Computed values

[SOGGA] vanadium chromium silicide V₃Cr₄Si (space group Pmmm, #47) (remark: doubtful: it includes the strain energy of another functional's geometry): formation energy per atom = -0.2 eV per atom
[rVV10] C20H14MnS10 (space group P-1): formation energy per atom = 0.0 eV per atom
[LDA] Hf2TeSe6 (space group P-31m) (remark: doubtful: it includes the strain energy of another functional's geometry): formation energy per atom = -0.9 eV per atom
[LDA] RhGa intermetallic (space group P2₁3, #198) (remark: doubtful: it includes the strain energy of another functional's geometry): formation energy per atom = -0.6 eV per atom [measured: RhGa (Pm-3m): formation enthalpy -146.4 kJ/mol (powder, high-temperature direct synthesis calorimetry)]